DFT results

r²SCAN run on CaAgS₂ (P4/mmm) finished: cell volume per atom = 21 A^3/atom
r2SCAN+rVV10 run on CSe2 (Pbcn) finished: directional harmonic mean hole mass ⟨1/m_h*⟩⁻¹ = 0.985 m_e
PBEsol run on AgCu2MnSe4 (Aem2) finished: density of states within about 0.4 eV of the Fermi energy = 0.551 states/eV per atom, near-E_F spin polarization = 43.21 %, maximum site-projected spin moment = 2.672 μ_B, configurational energy (I4̄2m ordering taken as zero) = 8.770 meV atom⁻¹
PBEsol run on SbGaO3 (Cm) finished: transverse elastic wave velocity in the polycrystal = 2.582 km/s, Θ_D (elastic) = 365.2 K
rSCAN run on Ti4Mn3Rh (P4/mmm) finished: density of states within about 0.2 eV of the Fermi energy = 0.794 states/eV per atom
PBEsol run on ThTeF2 (Pmmn) finished: E_f = -3.0 eV atom⁻¹
SevenNet-0 (machine-learned potential) run on NiAs-type scandium monotelluride (P6₃/mmc), biaxially strained by -1.5% in the (101̄0) plane finished: strain energy per atom = 2.846 meV atom⁻¹, mean in-plane stress σ_∥ (positive = tensile) = -1.187 GPa
SevenNet-0 (machine-learned potential) run on Pd₈Sn₂Bi (C2/m) finished: E_f = -0.4 eV atom⁻¹
revTPSS run on face-centered cubic elemental rhodium, uniaxial strain ε = +2.4% along [111] finished: cell volume per atom = 14 A^3/atom; vs expt.: unstrained Rh (Fm-3m): volume = 13.75 Å³/atom (diffraction)
PBEsol run on Bi₃O₄Cl (P4/mmm) finished: polycrystalline shear modulus in the Voigt-Reuss-Hill approximation = 32.18 GPa, Hill-averaged Young's modulus = 84.02 GPa, C11 = 152.6 GPa, C12 = 85.98 GPa, C13 = 33.33 GPa
r2SCANh run on BiIn₂FeO₆ (R3) (remark: not the ground state) finished: maximum site-projected spin moment = 4.127 μ_B
PET-OMAD-S (machine-learned potential) run on RuPt (P4/mmm) (remark: without LO-TO splitting) finished: highest-frequency Γ mode without LO–TO splitting = 206 1/cm